First-principles data

With r2SCAN, we obtain for HfNb3BiS (P4mm) a volume of 20.1 Å³/atom.
Calculations on Mn3Co4Ge (I4/mmm) with r2SCAN yield a volume of 11.5 Å³/atom.
With r²SCAN+rVV10, we obtain for TiCoZnSb2 (Pm) a volume of 20.1 Å³/atom.
Calculations on ZrTaN3 (Ibca) with r2SCAN yield a volume of 12.3 Å³/atom.
With r2SCAN, we obtain for TaMn7Ni8As8 (Pm) a volume of 13.8 Å³/atom.
With r2SCAN, we obtain for Y4MnN5 (I4/m) a volume of 13.8 Å³/atom.
With r²SCANh, we obtain for GaTi2TaO8 (P2/m) a volume of 10.6 Å³/atom.
With r²SCAN+U, we obtain for BaSrTiF6 (P21) a volume of 16.2 Å³/atom.
Calculations on Mg5SiP2 (C2/m) with r²SCAN+rVV10 yield a volume of 21.5 Å³/atom.
With r²SCAN+U, we obtain for CaAg2VO4 (P-1) a volume of 15.2 Å³/atom.
Calculations on rocksalt BaSe (Fm-3m) with r²SCAN+rVV10 yield a volume of 36.1 Å³/atom. In the lab, it shows a volume of 35.94 Å³/atom (diffraction).
With r²SCAN+rVV10, we obtain for BiOSe2 (P-1) (no spin) a volume of 22.9 Å³/atom.